Calculations on vanadium-site molybdenum (Mo(V)) (site 3 of 3) in HfV3In2C2 (space group P3m1, no. 156) (1 out of 12) with optB88-vdW yield a N(E) within ~0.4 eV of EF of 0.657 states/eV per atom.
Calculations on arsenic-site germanium (Ge(As)) in scheelite-type lanthanum arsenate (1 out of 4) with BLYP yield a M_tot per cell of 1 μ_B and a largest atomic spin magnetic moment of 0.166 μ_B.
Calculations on Pt5Zn (space group P4/mmm, no. 123) with DFT (r2SCAN) yield a N(E) within ~0.4 eV of EF of 1.001 states/eV per atom.
With DFT (PBEsol), we obtain for sulfur-site boron (B(S)) (site 2 of 2) in Y4CSeS2 (space group P2/m, no. 10) (1 out of 8) an energy of substitution of 5.06 eV.
With hybrid DFT (HSE06), we obtain for the (110) surface of HfZrAg (space group P4/mmm) (6.8 Å film) a calculated electronic band gap of 0.00 eV.
With hybrid DFT (HSE06), we obtain for vanadium-site yttrium (Y(V)) (12-fold site) in V3B2 (space group P4/mbm, no. 127) (1 out of 18) a N(E) within ~0.4 eV of EF of 0.340 states/eV per atom.
Calculations on the (001) surface of β-PtO2 (space group Pnnm) (6.3 Å film) with hybrid DFT (HSE06) (remark: doubtful) yield a calculated electronic band gap of 0.45 eV. In the lab, PtO2 (P-3m1) shows a band gap of 1.8 eV (nanostructure, quoted from Jin et al.).
With PET-MAD-S 1.6 (machine-learned potential), we obtain for Ga5Al2N5P2 (space group Cm, no. 8) an average volume per atom of 13.3 Å^3/atom.
Calculations on a neutral chlorine-on-selenium antisite (Cl(Se)) in a sheet of ScSeCl (cell size N_atoms = 36) with MS-PBEl yield a work function φ of 4.30 eV.
With hybrid DFT (HSE06), we obtain for the (11-20) facet of LiLuSTe (space group P3m1, no. 156) (film 8.2 angstroms in thickness) a calculated direct band gap of 3.196 eV.
Calculations on Ti2In (space group P6_3/mmc, no. 194) with DFT (r2SCAN) yield a N(E) within ~0.2 eV of EF of 1.191 states/eV per atom.
Calculations on the (110) surface of FeRh2Al3 (space group P4/mmm) (6.2 Å film) with hybrid DFT (HSE06) (remark: doubtful: it includes the strain energy of another functional's geometry) yield a specific surface energy of 1.69 J m⁻².